Ba₄PdO₆ (R3̄c, rhombohedral), +2.4% biaxial strain in the (10-10) plane by r²SCAN → mean atomic volume 18 Å³/atom
HfW₂TiSi₈ (Amm2, orthorhombic) by GGA-PBEsol → E_f -0.3 eV per atom
HfZrN₂ (P6̄m2, hexagonal), +1.2% uniaxial strain along [0001] by vdW-DF-C09 → calculated bandgap energy 0.0 eV
MgZrN2 (R-3m) by GGA-PBEsol → Hill shear modulus 131.4 GPa, VRH Young's modulus 319.9 GPa, elastic constant C11 437.8 GPa, elastic constant C12 100.1 GPa, elastic constant C13 71.86 GPa
MnFe₂Co₂Ni₇ (Amm2, orthorhombic) by GGA-PBE (remark: doubtful: it includes the strain energy of another functional's geometry) → E_f -0.1 eV per atom
Bi2Te3, sheet, -1% biaxial strain in its plane by r²SCAN → E_vac − E_CBM 4.1 eV
MgAl2TiO6 (P4/mmm) by GGA-PBEsol → mean atomic volume 9 Å³/atom
Zr2GeSiO8 (Cmm2) by rigid-ion Morse (force field) → mean atomic volume 11 Å³/atom
RuFe (Pm3̄m, cubic) by GGA-PBE → magnetic moment 1.5 μ_B/atom
CaSbSe₃ (R3̄, rhombohedral) by PBE+D3(BJ) → calculated density 4.595 g/cm³, mean nearest-neighbour distance 2.604 Å, a-axis lattice constant 6.947 Å, unit-cell edge length c 20.69 Å, average nearest-neighbor distance at the 6-coordinate Ca site 2.981 Å
CaFe₂S₄ (I4₁/amd, tetragonal), at 6 GPa by revPBE → magnetic moment 0.0 μ_B/atom
B-phase vanadium dioxide by GGA-PBE → mean atomic volume 11 Å³/atom; vs measured: volume 11.42 Å³/atom (diffraction)
InPbTe (R3̄m, rhombohedral), at 6 GPa by rev-vdW-DF2 → density of states within about 0.2 eV of the Fermi energy 0.370 states/eV per atom
In3GaP2As2 (Cm), +3% biaxial strain in the (001) plane by PET-OMAD-S (machine-learned potential) → energy relative to the unstrained structure 13.89 meV atom⁻¹, average in-plane stress (σ_xx + σ_yy)/2 (tensile > 0) 2.811 GPa
ReSb₄ (P1̄, triclinic), -1% biaxial strain in the (100) plane by GGA-PBE → density of states within about 0.2 eV of the Fermi energy 0.348 states/eV per atom
W₂S₃Te (Imm2, orthorhombic), +1.6% biaxial strain in the (010) plane, other dimensions held by MACE-MPA-0+D3(BJ) (machine-learned potential) → energy relative to the unstrained structure 7.246 meV atom⁻¹, average in-plane stress (σ_xx + σ_yy)/2 (tensile > 0) 3.565 GPa